DFT results

According to PBE+U, Ba4VTaO8 [C2/m, no. 12] has a V/N of 16.2 Å³/atom.

According to SevenNet-0 (machine-learned potential), Hf5TaN6 [Amm2] has a V/N of 11.5 Å³/atom.

At the DFT-PBEsol level, Ru2FeV [Fm-3m, no. 225] shows a V/N of 12.9 Å³/atom.

As measured, CsI (Pm-3m) has a volume of 47.62 Å³/atom (diffraction). At the SCAN level, CsCl-type cesium iodide [Pm-3m, no. 221] shows a V/N of 48.7 Å³/atom.

At the PET-MAD-S 1.6 (machine-learned potential) level, Ru3Rh [P-6m2, no. 187] (-1% biaxial strain in the (0001) plane) shows a V/N of 13.4 Å³/atom.

According to SCAN, LiLu2Pt [Fm-3m, no. 225] has a V/N of 19.5 Å³/atom.

According to rVV10, Sn3Ge2 [R-3m, no. 166] has a V/N of 25.9 Å³/atom.

According to PET-OMat-S (machine-learned potential), Be3Cu [C2/m, no. 12] (-2% biaxial strain in the (010) plane) has a V/N of 8.7 Å³/atom.